Computed values

Experiment gives unstrained ZrO2 (P21/c) a band gap of 5.5 eV. At the PBE level, m-ZrO2 (+1.6% biaxial strain in the (100) plane, other dimensions held) shows a calculated E_gap of 3.65 eV. According to PBE, orthorhombic GaAlNBi in Pmm2, no. 25 has a formation energy per atom of -0.07 eV/atom.